## N (C222₁), under 2 GPa
DD-RSH-CAM results
calculated lowest direct band-gap energy E_dir: 14.53 eV
experimental value: N2 (Pa-3): optical gap 8.5 eV (film, 6 K, VUV absorption)

## Au₂IrRu (I4̄m2)
LDA (VWN) results
calculated band gap Eg: 0.00 eV

## BaMgO₆SrW (F4̄3m), under 5 GPa
PBEsol results
remark: without LO-TO splitting
highest phonon wavenumber at q = 0 (without LO–TO splitting): 861 cm-1

## Ge₃SiTa₄Ti₄ (Amm2), in the Zr₄Ta₄SiGe₃ lattice
LDA results
mean density of states in a window of roughly ±0.4 eV centred on EF: 0.695 states/eV per atom

## SSe₅Zr₃ (P3m1)
rVV10 results
remark: without LO-TO splitting
highest phonon wavenumber at q = 0 (without LO–TO splitting): 296 cm-1

## ordered Mg₀.₇₅Cd₀.₁₂₅Zn₀.₁₂₅ (I4/mmm)
r2SCAN results
mean density of states in a window of roughly ±0.2 eV centred on EF: 0.348 states/eV per atom

## GaNbO4 (P2/c)
PBEsol results
static relative permittivity: 26.1

## Al₃Cu₂Ta₃ (P3m1)
vdW-DF results
mean density of states in a window of roughly ±0.2 eV centred on EF: 0.436 states/eV per atom